DFT results

Compound & Space group & System & measured & Method & Remark & Result \\
\hline
CdHgC4N4Se4 & I-4 & - & volume 21.87 Å³/atom (291 K, diffraction) & PBEsol & - & mean atomic volume 23.3 Å³ per atom \\
monoclinic Ta$_6$C$_5$ & C2/m & - & - & HSE06 & - & calculated band-gap energy 0.00 eV \\
TaZn & P4/mmm & - & - & PET-MAD-S 1.6 (machine-learned potential) & - & softest optical mode frequency at q = 0 (negative if unstable) 158.0 cm^-1 \\
tetragonal YCuNiP$_2$ & I$\bar{4}$m2 & - & - & PET-OMat-S (machine-learned potential) & doubtful: the cell is unstable against strain in DFT & C44 46.00 GPa; Poisson's ratio (Voigt–Reuss–Hill average) 0.321; polycrystalline longitudinal sound velocity 5.495 km s⁻¹; polycrystalline transverse sound velocity 2.822 km s⁻¹; Debye temperature from elastic constants 384.8 K \\
trigonal AgCuCl$_6$ & P312 & - & - & SevenNet-l3i5 (machine-learned potential) & without LO-TO splitting & highest optical phonon frequency at Γ 225 cm^-1 \\
cubic TaNbMo$_2$ & Fm$\bar{3}$m & - & - & rMS-RPBEl & - & mean atomic volume 16.6 Å³ per atom \\
trigonal InMnVCl$_6$ & P312 & - & - & PBEsol & - & mass density 3.127 g/cc; ⟨d$_{NN}$⟩ 2.459 Å; unit-cell parameter a 6.308 Å; cell length c 6.677 Å; average nearest-neighbor distance at the 2-coordinate Cl site 2.423 Å \\
tetragonal CsKRb$_2$Li$_4$Te$_4$ & I4mm & -1.5% biaxial strain in the (001) plane & - & DD-PBE0 & - & calculated band-gap energy 3.67 eV \\